At the DFT (r2SCAN) level, cubic Pb13Pd4Ca3 [Pm-3n] shows a G-modulus of 14 GPa and an E of 38 GPa. At the DFT (r2SCAN) level, hexagonal AlTiHf2B4 (0001) [P63/mmc] shows a γ_surf of 2.01 J/m^2. According to r2SCAN+U, orthorhombic MnSmO3 (remark: 4f levels left out) has a theoretical band gap Eg of 0.38 eV. According to r2SCAN+rVV10, cubic PaRbO3 (100) [Pm-3m] has a valence band maximum below the vacuum level of 4.29 eV. At the r2SCAN+rVV10 level, orthorhombic SnPtSe [Pca21] shows a volume of 20.7 Å^3/atom. At the DFT (r2SCAN) level, hexagonal Re4CN [P-6m2] shows a density ρ of 18.60 g/cc, a ΔE vs. competing phases of 15 meV per atom, a cohesive energy Ec of 7.17 eV/atom and a total density of states (TDOS) at EF of 0.27 per eV per atom. At the DFT (r2SCAN) level, Si2As2H7 [P-1] shows a bulk modulus B0 of 5 GPa. According to DFT (r2SCAN), orthorhombic Ni3Nb [Pmmn] has a formation energy from the elements of -0.28 eV/atom. As measured, it has a formation enthalpy of -130 kJ/mol, or -0.33 eV per atom (give or take 0.049, by calorimetry). At the a calculation of effective masses (r2SCAN on HSE06's structure, without spin-orbit coupling) level, rhombohedral AlGaLi2O4 [R-3m] shows a splitting between the top two valence bands at the VBM of 0.47 eV. According to an estimate of Ce³⁺'s light (r2SCAN+U ΔSCF and a learned potential's force constants), tetragonal AlGa2BaLiN4 [I4/m] has an estimated Stokes shift of the Ce³⁺ emission of 0.11 eV and an est. emission FWHM per band (Ce³⁺ doublet, 300 K) of 138 meV. At the DFT (r2SCAN) level, CaLa7Bi7TeO32 [P2] shows a formation energy from the elements of -2.12 eV/atom. At the DFT (r2SCAN) level, triclinic WHf7O16 [P1] shows a volume of 11.0 Å^3/atom.